Simulation summary

We ran HSE06 on SbClF₂ (space group P2₁/m) and found that its calculated least direct gap is 5.25 eV. We ran r2SCAN+rVV10 on LuIn₄P₅S₂₀ (space group C2) and found that its least principal strain coefficient in a field along the polar axis is -9.2 pC/N, its largest coupling of a shear thickness vibration is 5.0 %, its largest transverse coefficient e31,f of a clamped film is 0.50 C/m² and its largest harvesting figure e31,f²/ε is 2.6 GPa. We ran linear response in r2SCAN on skutterudite-type NiSb₃ and found that its electron-phonon coupling λ in r2SCAN is 0.43. When LiVN₂ (space group I4̄2d) is calculated with r2SCAN+rVV10, the net moment is 0.00 μB per atom. When K3Au3Sb2 (space group R-3m) (carriers: electrons) is calculated with full matrix elements in PBEsol, on HSE06's bands, the electron mobility from full matrix elements is 220 cm²/(V s). When LaGaSiO (space group P4/nmm) is calculated with PBEsol, the energy of formation is -1.62 eV per atom. We ran r2SCAN+rVV10 on Ca₂MgSb₂ (space group P3̄m1) and found that its energy of formation is -0.85 eV per atom. We ran HSE06+D3 on K₂GeTeO₆ (space group P3̄1c) and found that its calculated band gap is 5.09 eV. We ran r2SCAN+rVV10 on silicon(II) chloride (space group Pnma) and found that its density is 2.02 g/cm³, its energy above competing phases is 75 meV/atom and its cohesive energy is 3.66 eV/atom. When Ca₂MgP₂ (space group P3m1) is calculated with r2SCAN+rVV10, the calculated least direct gap is 2.34 eV. We ran r2SCAN+rVV10 on CaNH (space group R3m) and found that its mean electron mass is 0.48 electron masses. When ordered PbZr₀.₅Ti₀.₅O₃ (space group P4mm) is calculated with r2SCAN, static, by perturbation theory, the powder-averaged static d is 10.82 pm/V and the largest static d for like polarisations is 12.75 pm/V. We ran r²SCAN on AlAsF₆ (space group R3̄) and found that its density is 3.65 g/cm³, its energy above competing phases is 188 meV/atom and its cohesive energy is 4.35 eV/atom. When SmCo₂Ge₂ (space group I4/mmm) is calculated with r²SCAN (remark: 4f levels left out), the calculated band gap is 0.00 eV. When aluminum oxide bromide (space group Pmmn) is calculated with DD-r2SCANH with spin-orbit coupling, the excess of the least direct gap over the band gap by DD-r2SCANH is 0.23 eV. When BaPt₃Se₄ (space group P4/m) is calculated with r²SCAN, the density is 9.29 g/cm³, the energy above competing phases is 20 meV/atom and the cohesive energy is 4.53 eV/atom. We ran PBEsol on ordered Na₁.₅Li₀.₅BeF₄ (space group C2/c) and found that its density is 2.71 g/cm³. We ran r²SCAN on Zr₂Al₄C₅ (space group R3̄m) and found that its energy of formation is -0.51 eV per atom. When ScSeBr (space group Pmmn) is calculated with r2SCAN+rVV10, the electron mass in the lightest direction is 1.04 mₑ, the electron mass in the heaviest direction is 2.22 mₑ, the density-of-states mass of the electrons is 2.92 mₑ, the electrons' distance to the next band at their edge is 0.00 eV, the electrons' least distance to the next band, among the states near their edge is 0.00 eV and the hole mass in the lightest direction is 0.29 mₑ. When dysprosium oxysulfate (space group C2/c) is calculated with r²SCAN (remark: 4f levels left out), the calculated band gap is 6.02 eV. When Ra₅Ba₃Te₈I₈ (space group Cm) is calculated with r²SCAN, the volume is 42.3 Å³ per atom. We ran r2SCAN+rVV10 on Ni₂TaTe₃ (space group P2₁/m) (remark: the magnetic order is undecided) and found that its largest atomic moment is 0.25 μB, its magnetisation is 0.04 T, its size of the spin polarisation at Fermi level is 21 % and its lead of parallel spins over the best other order is 3 meV per magnetic atom. When RbCaI₃ (space group Pnma) is calculated with r2SCAN+rVV10, the density is 4.12 g/cm³, the energy above competing phases is -18 meV/atom and the cohesive energy is 3.30 eV/atom. We ran r²SCAN on Ni₂SbTe₂ (space group P6₃/mmc) and found that its volume is 21.7 Å³ per atom. Experimentally, it has a volume of 20.75 Å³/atom (diffraction).